| formula | space group | case | functional | atomic volume [Å3/atom] | observed |
|---|---|---|---|---|---|
| Al6N3PAs2 | Cm | -3% [001] uniaxial strain | DFT-PBEsol | 15 | - |
| dicopper tin trisulfide | Cm | -1% [100] uniaxial strain | DFT-PBEsol | 20 | unstrained Cu2SnS3 (Cc): volume 20.06 Å³/atom (293 K, diffraction) |
| HfZr2TiO8 | Cmm2 | -4.5% biaxial strain in the (001) plane | PET-OMAD-S+D3(BJ) (machine-learned potential) | 11 | - |
| Hf3Ti4N7 | R-3m | under 8 GPa | SCAN | 10 | - |
| In3AlAs4 | Amm2 | - | PET-OMAD-S (machine-learned potential) | 27 | - |
| Ag5CuSn2 | Pmm2 | +2.4% [100] uniaxial strain | PET-MAD-S 1.6 (machine-learned potential) | 18 | - |
| W3PtS5Se3 | P3m1 | - | GFN1-xTB (tight binding) | 17 | - |
| NbMoN2 | P3m1 | - | PET-OMat-S (machine-learned potential) | 11 | - |